Simulation summary

formula  space group  case  functional  result  observed
β-AuSe  -  +0.5% uniaxial strain along [001]  r2SCAN+D3(BJ)  lattice constant a 8.324 Å; lattice constant b 3.683 Å; lattice constant c 6.386 Å; density 9.729 g/cm³; mean distance to the nearest neighbour 2.446 Å; shortest distance from Se to its first shell of neighbours 2.429 Å  AuSe (C2/m): a = 8.363 Å (powder X-ray diffraction, on the paper's own axes)
tetragonal zircon BiVO4  I41/amd  -  HSE06  lattice constant a 7.311 Å; lattice constant c 6.419 Å; density 6.270 g/cm³; mean distance to the nearest neighbour 1.820 Å  a = 7.307, c = 6.466 Å, density = 6.25 g/cm³ (dreyerite, X-ray)